Within PBEsol, FeCr₂Te₄ (C2/m) is found to have a lattice parameter along the a axis of 12.85 Å, a b of 3.924 Å and a unit-cell edge length c of 6.710 Å. In experiments on it, b = 3.927 Å (295 K, powder X-ray diffraction, on the paper's own axes).
The (101) surface of IrRh2Al3 (P4/mmm) (11.3 Å film) was studied in HSE06 (remark: doubtful: it includes the strain energy of another functional's geometry), where its surface energy γ equals 2.58 J m⁻².
A neutral Ga vacancy in Ba2PtGa (R3m) (28-atom cell) was studied in r2SCAN, where its mean density of states in a window of roughly ±0.4 eV centred on EF equals 0.847 states/eV per atom.
Within r2SCAN, a Na-for-Rb substitution (site 2 of 2) in Rb₂ThSnS₄ (P2/m) (1 in 8) (remark: doubtful: the result may have an error that comes from the set-up or the analysis) is found to have an average of the 6 shortest interatomic distances from the doping site of 3.369 Å.
Na₂Li₂ZrS₃O (Cm) was studied in r2SCAN, where its V/N equals 17.7 Å³ per atom.
A Co-for-Mg substitution in cubic Mg₃N₂ (1 in 24) was studied in r2SCAN+rVV10, where its calculated largest spacing between adjacent energy levels near the Fermi level equals 1.111 eV and its calculated occupied-unoccupied gap equals 1.111 eV. Experimentally, undoped Mg3N2 (Ia-3) has a band gap of 2.8 eV.
Within MACE-MPA-0 (machine-learned potential), a neutral Si vacancy (site 2 of 2) in ZrSi₃O₈ (Cmmm) (24-atom cell, from the pure elements) is found to have a formation enthalpy of 11.12 eV.
The (100) face of BaInP (P4/nmm) (11.3 Å film) was studied in PBEsol, where its mean density of states in a window of roughly ±0.2 eV centred on EF equals 0.388 states/eV per atom.
The (112̄0) face of Fe₅Si (P3̄m1) (7.9 Å film) was studied in WC, where its mean density of states in a window of roughly ±0.2 eV centred on EF equals 0.879 states/eV per atom, its spin polarization P close to the Fermi level equals -27.73 % and its max. atomic spin moment ms equals 2.544 Bohr magnetons.
Within PBEsol, Sr7Ca3 (P-1) is found to have a mean density of states in a window of roughly ±0.4 eV centred on EF of 1.337 states/eV per atom.
Within MACE-MPA-0 (machine-learned potential), ordered Cs₀.₅Rb₀.₅LiMoO₄ (P3) is found to have a vt (polycrystal) of 2.071 km/s and a θD^el of 253.8 K.
Within HISS, Ta₃MoAsP₃ (Amm2) is found to have a mean density of states in a window of roughly ±0.4 eV centred on EF of 0.266 states/eV per atom.
Within HSE06, YPt₂Cu (I4/mmm) is found to have a mean density of states in a window of roughly ±0.2 eV centred on EF of 0.257 states/eV per atom and an average Fermi velocity of 8.020 10⁵ m/s.
A Te-for-S substitution (site 6 of 7) in TiMo₃S₇Se (Pm) (1 in 28) was studied in HSE06+D3(BJ) (remark: doubtful: it includes the strain energy of another functional's geometry), where its energy of substitution equals 1.52 eV.
A neutral B interstitial in Hf2WIrO8 (Cmmm) (24-atom cell) was studied in vdW-DF-cx (remark: doubtful), where its M_tot per cell equals 0.011 Bohr magnetons and its max. atomic spin moment ms equals 0.004 Bohr magnetons.
Within HISS, neutral antisite Ta on the Ir sublattice (site 1 of 2) in TaWIr₆ (P4/mmm) (32-atom cell) is found to have a mean density of states in a window of roughly ±0.4 eV centred on EF of 0.297 states/eV per atom.